DFT results

crystal	space group	system	method	result	experimental value
Mg3SiGe2N6	P31m, no. 157	P31m order with 67% unlike pairs	GGA-PBEsol	lattice constant a 5.486 Å; lattice constant c 5.332 Å; density 3.946 g/cm³; mean distance to the nearest neighbour 1.821 Å	-
Sc4SeS5	-	sheet	GGA-PBE	lattice constant a 3.534 Å; lattice constant b 13.88 Å; mean distance to the nearest neighbour 2.498 Å; height between the outermost atoms 6.298 Å	-
calcium lead niobium oxide CaPbNb2O6	Amm2, no. 38	-	GGA-PBEsol	lattice constant a 4.037 Å; lattice constant b 7.928 Å; lattice constant c 7.943 Å; density 6.912 g/cm³; mean distance to the nearest neighbour 2.129 Å; shortest distance from Ca to its first shell of neighbours 2.545 Å	-
strontium gallium lead oxide SrGa2PbO6	R-3, no. 148	at 3 GPa	r²SCAN	lattice constant a 5.292 Å; lattice constant c 17.61 Å; density 6.186 g/cm³; mean distance to the nearest neighbour 2.023 Å; mean distance from the Sr site to its 6 nearest neighbours 2.503 Å	-
GaAl3N4	Cm	+0.5% biaxial strain in the (001) plane	GGA-PBEsol	lattice constant a 11.51 Å; lattice constant b 3.146 Å; lattice constant c 5.409 Å; density 3.988 g/cm³; mean distance to the nearest neighbour 1.901 Å; shortest distance from Ga to its first shell of neighbours 1.936 Å	-
La-Fe-Ni-Ga compound La2FeNiGa4	Amm2, no. 38	+1.2% biaxial strain in the (001) plane	GGA-PBE	lattice constant a 4.330 Å; lattice constant b 4.332 Å; lattice constant c 17.62 Å; density 6.746 g/cm³; mean distance to the nearest neighbour 2.665 Å; shortest distance from Ga to its first shell of neighbours 2.423 Å	-
lithium gold sulfide LiAuS	Fddd, no. 70	-	GGA-PBE	lattice constant a 9.011 Å; lattice constant b 9.142 Å; lattice constant c 11.31 Å; density 6.730 g/cm³; mean distance to the nearest neighbour 2.408 Å; shortest distance from Au to its first shell of neighbours 2.333 Å	a = 8.925, b = 8.969, c = 11.206 Å (153 K, diffraction, on the paper's own axes)
rhombohedral double perovskite Ba2BiTaO6	-	+2% biaxial strain in the (0001) plane	GGA-PBEsol	lattice constant a 6.210 Å; lattice constant c 14.39 Å; density 7.886 g/cm³; mean distance to the nearest neighbour 2.194 Å; longest distance from Ba to its first shell of neighbours 3.116 Å; strain normal to the (0001) plane -1.784 %	-
AlB3N4	Imm2, no. 44	at 6 GPa	r2SCAN+D3(BJ)	lattice constant a 2.606 Å; lattice constant b 24.58 Å; lattice constant c 4.464 Å; density 2.681 g/cm³; mean distance to the nearest neighbour 1.489 Å; shortest distance from B to its first shell of neighbours 1.391 Å	-
trizinc diphosphide	Ia-3, no. 206	at 15 GPa	r²SCAN	lattice constant a 10.82 Å; density 5.410 g/cm³; mean distance to the nearest neighbour 2.262 Å; shortest distance from Zn to its first shell of neighbours 2.253 Å; longest distance from Zn to its first shell of neighbours 2.491 Å; change in volume -13.08 %	Zn3P2 (tetragonal D5_9 type, P42/nmc) at ambient pressure: density = 4.55 g/cm³
Tl9Sb2AsS9	P3m1, no. 156	+1% biaxial strain in the (11-20) plane	GGA-PBE	lattice constant a 9.888 Å; lattice constant c 7.626 Å; density 6.346 g/cm³; mean distance to the nearest neighbour 2.680 Å; shortest distance from As to its first shell of neighbours 2.288 Å; longest distance from As to its first shell of neighbours 2.291 Å	-
AlInO3	R3c	-1.5% uniaxial strain along [11-20]	LDA	lattice constant a 5.103 Å; lattice constant c 13.24 Å; density 6.400 g/cm³; mean distance to the nearest neighbour 1.907 Å; shortest distance from O to its first shell of neighbours 1.858 Å; longest distance from O to its first shell of neighbours 2.275 Å	-
strontium nickel tungstate	I4/m, no. 87	-	PBE+U	lattice constant a 5.626 Å; lattice constant c 8.074 Å	a = 5.56, c = 7.919 Å (powder, X-ray diffraction)
scandium lutetium aluminum oxide ScLuAl2O6	P-3m1, no. 164	at 5 GPa	GGA-PBEsol	lattice constant a 3.261 Å; lattice constant c 11.36 Å; density 5.870 g/cm³; mean distance to the nearest neighbour 1.903 Å	-
Lu-V-In compound LuVIn	Fmm2, no. 42	-	GGA-PBEsol	lattice constant a 4.814 Å; lattice constant b 4.831 Å; lattice constant c 10.63 Å; density 9.155 g/cm³; mean distance to the nearest neighbour 2.891 Å; shortest distance from Lu to its first shell of neighbours 2.959 Å	-
FeCo3PtNi3	P-4m2	-	GGA-PBEsol	lattice constant a 3.574 Å; lattice constant c 6.975 Å; density 11.25 g/cm³; mean distance to the nearest neighbour 2.473 Å	-
NiAg2Al5	Pmm2	-2.4% biaxial strain in the (001) plane	GGA-PBEsol	lattice constant a 2.916 Å; lattice constant b 3.698 Å; lattice constant c 11.19 Å; density 5.635 g/cm³; mean distance to the nearest neighbour 2.603 Å; shortest distance from Ag to its first shell of neighbours 2.515 Å	-
indium copper oxide InCu7O4	C2/m, no. 12	+0.75% biaxial strain in the (001) plane	r²SCAN	lattice constant a 6.431 Å; lattice constant b 6.043 Å; lattice constant c 8.947 Å; density 6.046 g/cm³; mean distance to the nearest neighbour 1.891 Å; shortest distance from O to its first shell of neighbours 1.827 Å	-
SnGe2Si3N8	C2, no. 5	-2.4% biaxial strain in the (001) plane	r²SCAN	lattice constant a 9.251 Å; lattice constant b 6.625 Å; lattice constant c 6.589 Å; density 5.143 g/cm³; mean distance to the nearest neighbour 1.751 Å; shortest distance from Sn to its first shell of neighbours 1.957 Å	-
NaSr2LaTi4O12	P-42m	-	GGA-PBE	lattice constant a 5.520 Å; lattice constant c 7.890 Å; density 4.977 g/cm³; mean distance to the nearest neighbour 2.092 Å; shortest distance from La to its first shell of neighbours 2.528 Å; longest distance from La to its first shell of neighbours 2.936 Å	-
Au-Ag compound Au7Ag	Pmmm, no. 47	-	GGA-PBEsol	lattice constant a 2.893 Å; lattice constant b 5.790 Å; lattice constant c 8.090 Å; density 18.22 g/cm³; mean distance to the nearest neighbour 2.873 Å; shortest distance from Ag to its first shell of neighbours 2.869 Å	-
vanadium iron nickel silicide VFeNiSi	I-4m2, no. 119	at 16 GPa	GGA-PBE	lattice constant a 3.999 Å; lattice constant c 5.383 Å; density 7.468 g/cm³; mean distance to the nearest neighbour 2.410 Å; shortest distance from V to its first shell of neighbours 2.410 Å; longest distance from V to its first shell of neighbours 2.828 Å	-
indium manganese iron oxide In2MnFeO6	P-6m2, no. 187	+3% biaxial strain in the (0001) plane	GGA-PBEsol	lattice constant a 3.450 Å; lattice constant c 11.65 Å; density 6.035 g/cm³; mean distance to the nearest neighbour 1.999 Å; shortest distance from Mn to its first shell of neighbours 1.883 Å; longest distance from Mn to its first shell of neighbours 1.992 Å	-
GeSi2	C2/m, no. 12	-	GGA-PBEsol	lattice constant a 20.27 Å; lattice constant b 3.901 Å; lattice constant c 6.756 Å; density 3.397 g/cm³; mean distance to the nearest neighbour 2.374 Å; β of the conventional cell 109.4 °	-